First-principles data

| formula | space group | case | theory | remark | result | experiment |
|---|---|---|---|---|---|---|
| InAl3N3As | P3m1 | - | PET-MAD-S 1.6 (machine-learned potential) | - | formation enthalpy -0.72 eV/atom | - |
| HfGeO₄ | P-4m2, #115 | on the lattice of HfTiO4 | LDA | - | calculated band gap E_g 0.60 eV | - |
| ordered Mg₀.₅Zn₀.₅O | R-3m, #166 | - | LDA | - | energy difference ΔE with respect to the Pmmn phase 8.56 meV/atom | - |
| Na2S | P63/mmc | - | PW91 | - | calculated band gap E_g 1.79 eV | - |
| MnRh | Pm-3m | - | GGA-PBEsol | - | total magnetic moment per atom 2.02 μ_B/atom | - |
| In2GaAs2Sb | P-3m1 | - | GGA-PBE | - | compression modulus 57 GPa | - |
| BaCdSbF | P4/nmm, #129 | - | RPBE | - | cell volume per atom 28.2 A^3/atom | volume 25.53 Å³/atom (200 K, diffraction) |
| TaW2MoSe8 | P3m1 | -3.6% biaxial strain in the (0001) plane, other dimensions held | PBE+D3(BJ) | - | energy relative to the unstrained structure 40.23 meV/atom; average in-plane stress (σ_xx + σ_yy)/2 (tensile > 0) -9.342 GPa | - |
| ordered SrZr₀.₅Ti₀.₅O₃ | Pmna, #53 | - | GGA-PBE | doubtful | conduction-band effective mass 0.81 m_e | - |
| HfPtS₄ | P2/m, #10 | +1.6% uniaxial strain along [001] | rev-vdW-DF2 | - | calculated lowest direct band-gap energy E_dir 0.904 eV | - |
| Si₂CGe | I-42d, #122 | +2% biaxial strain in the (001) plane | GFN1-xTB (tight binding) | - | cell volume per atom 16.4 A^3/atom | - |
| Y₂O₃ | P-42₁c, #114 | +1.6% biaxial strain in the (110) plane | r²SCAN | doubtful | orientationally averaged effective hole mass (harmonic average) 3.247 m_e | - |
| HfSn₃O₈ | Pmmm, #47 | +1.5% biaxial strain in the (010) plane | PET-OMat-S (machine-learned potential) | - | energy relative to the unstrained structure 8.130 meV/atom; average in-plane stress (σ_xx + σ_yy)/2 (tensile > 0) 6.613 GPa | - |
| Ag₅In₃Sb₄ | Pmm2, #25 | - | r²SCAN | - | N(E) within ~0.4 eV of E_F 0.353 states/eV per atom | - |
| cubic SrTiO₃ | Pm-3m, #221 | +2.25% shear strain between [110] and [001] | GW (G0W0 from LDA) | - | calculated band gap E_g 3.32 eV | unstrained SrTiO3 (Pm-3m): band gap 3.2 eV (powder, photoelectrochemical photocurrent spectrum) |
| L12 AuCu₃ | Pm-3m, #221 | - | CHGNet 0.3.0 (machine-learned potential) | - | cell volume per atom 13.4 A^3/atom | volume 13.08 Å³/atom (diffraction) |